Within DFT-LDA, Pb2InPO6 [P4/mmm] is found to have a density of 9.036 g cm⁻³, a mean distance to the closest neighbouring atom of 2.010 Å, a length of lattice vector a of 3.993 Å, a c lattice constant of 7.562 Å and an average nearest-neighbor distance at the 6-coordinate P site of 1.848 Å. silver bismuth oxide (AgBiO2) [C2/m, no. 12] was studied in DFT (PBEsol), where its density equals 8.068 g cm⁻³, its mean distance to the closest neighbouring atom equals 2.066 Å, its length of lattice vector a equals 12.39 Å, its unit cell dimension b equals 3.540 Å, its c lattice constant equals 6.614 Å and its cell angle beta (conventional cell) equals 98.26 degrees. Within DFT (PBEsol), wurtzite boron monophosphide is found to have a density of 3.005 g cm⁻³, a mean distance to the closest neighbouring atom of 1.952 Å, a length of lattice vector a of 3.179 Å, a c lattice constant of 5.275 Å and an average nearest-neighbor distance at the 4-coordinate B site of 1.957 Å. In the lab, BP (sphalerite, F-43m) shows a density of 2.97 g/cm³ (theoretical (X-ray) density). Within r2SCAN meta-GGA, B2 YIr [Pm-3m] is found to have a density of 11.70 g cm⁻³, a mean distance to the closest neighbouring atom of 2.960 Å, a length of lattice vector a of 3.418 Å and an average nearest-neighbor distance at the 8-coordinate Y site of 2.960 Å. Measurements on it find a = 3.4 Å (diffraction). Cd2SSe [P3m1, no. 156] was studied in r2SCAN meta-GGA, where its density equals 5.135 g cm⁻³, its mean distance to the closest neighbouring atom equals 2.580 Å, its length of lattice vector a equals 4.250 Å, its c lattice constant equals 27.77 Å and its average nearest-neighbor distance at the 4-coordinate Cd site equals 2.604 Å. tantalum aluminum carbide (Ta5Al2C3) [R-3m, no. 166] was studied in DFT (PBEsol), where its density equals 12.24 g cm⁻³, its mean distance to the closest neighbouring atom equals 2.309 Å, its length of lattice vector a equals 3.074 Å, its c lattice constant equals 49.50 Å and its average Ta-site bond length (first coordination sphere) equals 2.182 Å. rock-salt zinc monosulfide was studied in r2SCAN meta-GGA, where its density equals 4.985 g cm⁻³, its mean distance to the closest neighbouring atom equals 2.532 Å, its length of lattice vector a equals 5.064 Å and its minimum Zn–neighbor distance d_min equals 2.532 Å. When ZnS (wurtzite, P63mc) is measured, the density is 4 g/cm³ (293 to 298 K). Within DFT (PBEsol), intermetallic IrAl3 [C2/m, no. 12] is found to have a density of 7.827 g cm⁻³, a mean distance to the closest neighbouring atom of 2.606 Å, a length of lattice vector a of 8.820 Å, a unit cell dimension b of 2.904 Å, a c lattice constant of 4.576 Å and a cell angle beta (conventional cell) of 98.48 degrees. Within DFT (PBEsol), strontium mercury bromide (SrHgBr3) [R3c, no. 161] is found to have a density of 5.110 g cm⁻³, a mean distance to the closest neighbouring atom of 2.992 Å, a length of lattice vector a of 7.477 Å, a c lattice constant of 21.26 Å and an average nearest-neighbor distance at the 4-coordinate Br site of 3.040 Å. Within DFT (PBE), HfTaNbZrO8 [Cmm2, no. 35] is found to have a density of 7.427 g cm⁻³, a mean distance to the closest neighbouring atom of 2.050 Å, a length of lattice vector a of 6.911 Å, a unit cell dimension b of 6.919 Å, a c lattice constant of 6.280 Å and an average nearest-neighbor distance at the 6-coordinate Zr site of 2.142 Å. intermetallic HfAl [P4/mmm, no. 123] was studied in DFT (PBEsol), where its density equals 9.335 g cm⁻³ and its mean distance to the closest neighbouring atom equals 2.948 Å. In experiments on HfAl (amorphous), the density is 8.34 g/cm³ (mechanically alloyed powder, hot pressed to full density). Within r2SCAN meta-GGA, Ge2ZrSiO6 [Amm2, no. 38] is found to have a density of 4.699 g cm⁻³, a mean distance to the closest neighbouring atom of 1.808 Å, a length of lattice vector a of 7.051 Å, a unit cell dimension b of 5.688 Å, a c lattice constant of 6.353 Å and an average nearest-neighbor distance at the 4-coordinate Si site of 1.645 Å.